compound	space group	case	measured	functional	remark	result
orthorhombic Bi2FeS4	Pnma	at 3 GPa	-	PET-OMAD-S (machine-learned potential)	-	volume 19.0 Å^3/atom
orthorhombic AlMn2O3F	Pnma	-	-	PBE+U	-	calculated E_CBM − E_VBM over the mesh k-points only (may exceed the true Eg, taken as 0 if below 0.1 eV) 0.43 eV
Sc4Mn2Ni2Ge3	Cmcm	-	-	DFT (PBE)	-	formation energy from the elements -0.46 eV/atom
cubic Mn2PtMo	F-43m	-	-	DFT (PBE)	-	D(E) averaged from about 0.2 eV below to about 0.2 eV above EF 1.127 states/eV per atom; mean Fermi speed 2.506 10⁵ m/s; spin polarization near the Fermi level -10.32 %; maximum site-projected spin moment 3.152 Bohr magnetons
rhombohedral Fe11Mn6Ho2	R-3m	-	-	DFT (PBE)	4f levels left out	calculated E_CBM − E_VBM over the mesh k-points only (may exceed the true Eg, taken as 0 if below 0.1 eV) 0.00 eV
cubic strontium titanate	-	-0.5% uniaxial strain along [001]	unstrained SrTiO3 (cubic perovskite, Pm-3m): highest zone-centre phonon = 544 cm⁻¹ (single crystal, 300 K, infrared ellipsometry)	PET-OMat-S (machine-learned potential)	without LO-TO splitting	highest Γ-point phonon frequency 517 1/cm
orthorhombic HgCd2Te3	C222_1	-	-	DFT (PBE)	doubtful: the gap is so narrow that the bands may be crossed or inverted	calculated band gap 0.07 eV
Sn2GeSi	R3m	-	-	DFT (r2SCAN)	-	formation energy from the elements 0.20 eV/atom
TiS2 (titanium disulfide)	-	freestanding sheet	-	PET-OMAD-S (machine-learned potential)	-	lowest optical phonon frequency at Γ (imaginary shown as negative) 138.0 1/cm
cubic TiNi4SiO8	F-43m	-0.8% uniaxial strain along [001]	-	rigid-ion Morse (force field)	-	energy relative to the unstrained structure 0.368 meV atom⁻¹; longitudinal stress in uniaxial tension (+) or compression (−) -1.470 GPa
Ga2SeS	-	sheet, +4.5% biaxial strain in its plane	-	DFT (PBEsol)	-	lowest optical phonon frequency at Γ (imaginary shown as negative) 60.04 1/cm
trigonal GePtS2Se2	P3m1	-	-	optB88-vdW	doubtful: the average over energy may be far from the value at the Fermi level itself, and can even change the other way	D(E) averaged from about 0.4 eV below to about 0.4 eV above EF 0.180 states/eV per atom